First-principles data

In the lab, unstrained LaTaO4 (Cmc21) shows a volume of 13.72 Å³/atom (diffraction). Within PET-OMat-S (machine-learned potential), LaTaO4 (I41/a) (+1.2% biaxial strain in the (001) plane) is found to have a mean atomic volume of 14.6 Å^3/atom. Ni2MoTi3 (P4/mmm) was studied in r2SCAN, where its a equals 3.109 Å, its c-axis length equals 8.790 Å, its ρ_calc equals 6.977 g/cm3, its mean distance to the closest neighbouring atom equals 2.621 Å and its average distance from Mo to its 8 nearest neighbors equals 2.662 Å.